{"compound": "Hf2ZrN2", "space_group": "C2/m, monoclinic", "method": "r2SCAN+D3(BJ)-ATM", "mean density of states in a window of roughly ±0.4 eV centred on EF [states/eV per atom]": 0.349}
{"compound": "coloradoite (HgTe)", "system": "biaxially strained by +2.4% in the (001) plane, cell otherwise fixed", "measured": "HgTe (zinc blende, F-43m): highest zone-centre phonon 116 cm⁻¹ (film, 1.5 K, resonant Raman scattering)", "method": "SOGGA", "remark": "without LO-TO splitting", "ω_max(Γ) [cm⁻¹]": 101}
{"compound": "BeAg2SnSe4", "space_group": "I-42m, tetragonal", "method": "HSE06 hybrid DFT", "remark": "doubtful: it includes the strain energy of another functional's geometry", "heat of formation [eV/atom]": -0.4}
{"compound": "RbPBr6", "space_group": "C2/m, monoclinic", "system": "(001) biaxial strain, ε = +3%", "method": "rev-vdW-DF2", "mean atomic volume [Å^3/atom]": 34}
{"compound": "Pd2Ni", "space_group": "I4/mmm, tetragonal", "system": "uniaxial [001] strain of +3%", "method": "vdW-DF-C09", "mean density of states in a window of roughly ±0.2 eV centred on EF [states/eV per atom]": 1.603, "average band velocity magnitude at EF [10⁵ m/s]": 2.708, "spin polarization around the Fermi energy [%]": -72.52, "largest single-site spin moment (m_max) [μ_B]": 0.859}
{"compound": "PtCoZnGa", "space_group": "F-43m, cubic", "method": "MACE-MPA-0 (machine-learned potential)", "remark": "not the ground state", "VRH shear modulus G [GPa]": 32.68, "E_Hill [GPa]": 92.29, "second-order elastic constant C11 [GPa]": 185.3, "second-order elastic constant C12 [GPa]": 169.4, "second-order elastic constant C44 [GPa]": 74.96, "ν_VRH": 0.412}
{"compound": "CsK2Au3Bi2", "space_group": "R-3m, rhombohedral", "method": "r2SCAN meta-GGA", "maximum zone-centre phonon frequency ω_max of the modelled cell [cm⁻¹]": 158.3}
{"compound": "Sc4HfCd", "space_group": "P4/mmm", "method": "r2SCAN+rVV10", "calculated E_gap [eV]": 0.0}
{"compound": "CoPd", "space_group": "P4/mmm, tetragonal", "method": "r2SCAN meta-GGA", "density [g/cm³]": 10.46, "mean NN distance [Å]": 2.640, "cell parameter a [Å]": 2.640, "cell length c [Å]": 3.767, "average of the 12 shortest interatomic distances from the Co site [Å]": 2.648}
{"compound": "BeZn2STeSe", "space_group": "C2, monoclinic", "method": "vdW-DF3-opt1", "remark": "doubtful: it includes the strain energy of another functional's geometry", "heat of formation [eV/atom]": -0.6}
{"compound": "Sn3SiO8", "space_group": "Immm, orthorhombic", "method": "DFT (PBEsol)", "transverse acoustic velocity vT in polycrystalline form [km/s]": 3.764, "Debye temperature ΘD from the average sound velocity [K]": 562.4}
{"compound": "ScPt2Ga", "space_group": "P63/mmc", "method": "HSEsol", "mean atomic volume [Å^3/atom]": 17}
{"compound": "Co2Ni2AsP", "space_group": "Imma, orthorhombic", "method": "MACE-MPA-0 (machine-learned potential)", "remark": "doubtful: the cell and its end members may not have kept one structure", "E_mix (ref. CoNiP and CoNiAs, both P4/nmm) [meV/atom]": 6.644}
{"compound": "Nb2RuMo", "space_group": "Pmmm, orthorhombic", "method": "PET-OMAD-S (machine-learned potential)", "mean atomic volume [Å^3/atom]": 16}
{"compound": "InGaAl2P4", "space_group": "P-4m2, tetragonal", "method": "vdW-DF3-opt2", "heat of formation [eV/atom]": -0.5}
{"compound": "CsK4CuO2Se", "space_group": "P4/mmm, tetragonal", "system": "under uniaxial strain of +1.5% in the [001] direction, other dimensions fixed", "method": "DFT (PBEsol)", "lowest optical-branch frequency at the BZ center (negative for an imaginary mode) [cm⁻¹]": 49.93}
{"compound": "CsYO2", "space_group": "P63/mmc, hexagonal", "method": "r2SCAN meta-GGA", "mean atomic volume [Å^3/atom]": 19}
{"compound": "GeSi2", "space_group": "P-3m1, trigonal", "system": "at a pressure of 1 GPa", "method": "DFT (PBEsol)", "lowest optical-branch frequency at the BZ center (negative for an imaginary mode) [cm⁻¹]": 72.80, "average lattice thermal conductivity at room temperature [W/(m·K)]": 66.69, "κph(300 K) perpendicular to the c axis [W/(m·K)]": 72.30, "lattice thermal conductivity in the c direction at room temperature [W/(m·K)]": 55.46, "average κL at room temperature (isotopically pure) [W/(m·K)]": 76.04}
{"compound": "CoPt8", "space_group": "I4/mmm", "system": "at 10 GPa", "method": "HSE06 hybrid DFT", "mean density of states in a window of roughly ±0.2 eV centred on EF [states/eV per atom]": 0.599, "spin polarization around the Fermi energy [%]": 2.27, "largest single-site spin moment (m_max) [μ_B]": 2.493}
{"compound": "Ca2AuSb", "space_group": "I4/mmm, tetragonal", "method": "HSE06 hybrid DFT", "maximum zone-centre phonon frequency ω_max of the modelled cell [cm⁻¹]": 229.4}
{"compound": "CsAuS2", "space_group": "P4/mbm, tetragonal", "method": "r2SCAN meta-GGA", "lowest optical-branch frequency at the BZ center (negative for an imaginary mode) [cm⁻¹]": 24.89, "average lattice thermal conductivity at room temperature [W/(m·K)]": 4.540, "κph(300 K) perpendicular to the c axis [W/(m·K)]": 1.077, "lattice thermal conductivity in the c direction at room temperature [W/(m·K)]": 11.47, "average κL at room temperature (isotopically pure) [W/(m·K)]": 4.565}
{"compound": "BaPbHfZrO6", "space_group": "Cm, monoclinic", "method": "DFT (PBEsol)", "reciprocal of the direction-averaged inverse hole effective mass [m0]": 1.156, "maximum zone-centre phonon frequency ω_max of the modelled cell [cm⁻¹]": 797.1, "E_mix (ref. BaPbHf2O6 and BaPbZr2O6, both Imm2) [meV/atom]": -0.034}
{"compound": "wurtzite AlSb", "space_group": "P63mc", "measured": "AlSb (zincblende, F-43m): formation enthalpy -50.2 kJ/mol (300 K)", "method": "r2SCAN+D3(BJ)", "remark": "doubtful: it includes the strain energy of another functional's geometry", "heat of formation [eV/atom]": -0.2}
{"compound": "WCu", "space_group": "P-1", "method": "DFT (PBEsol)", "heat of formation [eV/atom]": 0.4}